First-principles data

With PET-OMat-S (machine-learned potential), we obtain for cubic Ag7Co (Fm-3m, cubic) (remark: not the ground state) an average volume per atom of 17.1 Å³/atom.
With HSE06 hybrid DFT, we obtain for monoclinic Cl6KMnNa (C2, monoclinic) (spins up-up-down) a calculated band gap of 2.55 eV.
With DFT (PBEsol), we obtain for trigonal O6RuSrTe (P312, trigonal) an average volume per atom of 14.1 Å³/atom.
Calculations on cubic IrMgMnPt (F-43m, cubic) with r2SCAN meta-GGA (remark: not the ground state) yield an elastic tensor component C12 of 141.0 GPa, an elastic tensor component C44 of 112.0 GPa, a largest atomic spin magnetic moment of 3.963 Bohr magnetons, a Hill-averaged Poisson ratio of 0.309, a longitudinal wave velocity of the polycrystalline aggregate of 4.475 km s⁻¹ and a polycrystalline transverse sound velocity of 2.354 km s⁻¹.
Calculations on triclinic Cd2CoC10N4O8H14Cl4 (P-1, triclinic) with DSH yield a largest atomic spin magnetic moment of 2.820 Bohr magnetons.
Calculations on tetragonal Mn3Pd5 (P4/mmm, tetragonal) (spins ferromagnetic) with BEEF-vdW (remark: doubtful: it includes the strain energy of another functional's geometry) yield a heat of formation of -0.23 eV atom⁻¹.
Measurements on FePt (P4/mmm) find a net moment of 1.7 μB/atom. Calculations on L10 FePt (P4/mmm) with SCAN yield a net magnetization of 1.75 μ_B/atom.
With optB88-vdW, we obtain for cubic CuNi4Se8 (F-43m, cubic) (remark: doubtful: it includes the strain energy of another functional's geometry) a heat of formation of -0.14 eV atom⁻¹.